First-principles data

Q: What does r²SCAN+rVV10 give for InGe2P (space group No. 8) (remark: without LO-TO splitting)?
A: The highest zone-center phonon frequency is 373 cm⁻¹.

Q: What does DFT-r2SCAN give for Ag2GaAlSe4 (space group No. 82)?
A: The calculated band gap is 1.3 eV.

Q: What does DFT-HSE06 give for KCaWReO8 (space group No. 13) (temperature: 300)?
A: The lattice thermal conductivity along c at 300 K by the Boltzmann equation in HSE06 is 1.09 W/(m K).

Task: estimate the DFT-HSE06 result for TlPb2Br5 (space group No. 140).
Answer: calculated least direct gap 3.77 eV

Task: estimate the r²SCAN+rVV10 result for Nb3TeIBr3Cl3 (space group No. 156).
Answer: bulk modulus 26 GPa

Task: estimate the a model fitted to full electron-phonon transport (PBEsol, on bands fitted to HSE06's, with spin-orbit coupling) result for 6H-SiC (space group P63mc).
Answer: best power factor with holes, as a mean over directions, by a model fitted to full matrix elements 48 μW/(cm K²)

Task: estimate the DFT-r2SCAN result for LuB3O6 (space group No. 72) (remark: without LO-TO splitting).
Answer: highest zone-center phonon frequency 1429 cm⁻¹

Task: estimate the DFT-r2SCAN result for a (001)-oriented Pt5SbSe3 surface (space group No. 7).
Answer: surface energy 0.7 J/m²

Task: estimate the DFT (LDA) result for TiIrBe2 (space group Fm-3m).
Answer: net magnetic moment 0.0 μB per atom

Q: What does DFT-r2SCAN give for a (110)-oriented ZnCo2O4 surface (space group No. 10) (spin-paired calculation)?
A: The surface energy is 1.6 J/m².

Q: What does DFT-r2SCAN give for Y2Ir3Ge5 (space group No. 128)?
A: The volume is 18 Å³ per atom.

Q: What does DFT-r2SCAN give for CaTiO3 (space group No. 29)?
A: The density is 4.01 g/cm³, the energy above competing phases is 8 meV/atom and the cohesive energy is 6.49 eV/atom.
Measurements on CaTiO3 (orthorhombic, Pnma) find a density of 4.1 g/cm³.

Task: estimate the DFT-r2SCAN result for Th4Fe3H22 (space group No. 215).
Answer: bulk modulus 86 GPa

Task: estimate the DFT-r2SCAN result for a (001)-oriented B19 MoIr surface.
Answer: work function 5.0 eV

Task: estimate the r²SCAN+rVV10 result for YBeSi2 (space group Cmcm).
Answer: net magnetic moment 0.0 μB per atom

Task: estimate the DFT-r2SCAN result for the (20-21) surface of AgHg3 (space group P-6m2).
Answer: surface energy 0.3 J/m²

Q: What does DFT-r2SCAN give for Mo3O7F2 (space group No. 63)?
A: The volume is 14 Å³ per atom.

Task: estimate the DFT-r2SCAN result for Ca2Ga2O5 (space group Ima2).
Answer: calculated band gap 3.0 eV

Q: What does DFT-r2SCAN give for Au3Sn (space group No. 221)?
A: The density is 15.47 g/cm³, the energy above competing phases is 104 meV/atom, the cohesive energy is 3.34 eV/atom and the states at Fermi level is 0.34 per eV per atom.

Task: estimate the r²SCAN+rVV10 result for CaAlGeCl7 (space group No. 143).
Answer: formation energy -1.8 eV per atom

Q: What does DFT (LDA) give for LaPtO (space group Cmcm)?
A: The shear modulus is 37 GPa and the Young's modulus is 99 GPa.

Task: estimate the strained cells' levels (r²SCAN, without spin-orbit coupling) result for Cu4CdZnO8 (space group No. 119).
Answer: electrons' deformation potential 1.7 eV

Task: estimate the DFT-r2SCAN result for half-Heusler NbCoSn.
Answer: lattice thermal conductivity along a at 300 K by the Boltzmann equation in r2SCAN 22.62 W/(m K), lattice thermal conductivity along b at 300 K by the Boltzmann equation in r2SCAN 22.62 W/(m K), lattice thermal conductivity along c at 300 K by the Boltzmann equation in r2SCAN 22.62 W/(m K), free path beyond which half of the heat is carried at 300 K by the Boltzmann equation in r2SCAN 56.6 nm, mean lattice thermal conductivity with one isotope of each element at 300 K by the Boltzmann equation in r2SCAN 23.33 W/(m K) and share of the heat-carrying phonons' scattering that is by four-phonon collisions at 300 K by the Boltzmann equation in r2SCAN 3.0 %
As measured, it has a thermal conductivity of 10.8 W/(m K) (polycrystal, 95% dense, 295 K, less the electrons' part, laser flash).

Task: estimate the rev-vdW-DF2 result for InGe2Te4 (space group R-3m).
Answer: volume 29 Å³ per atom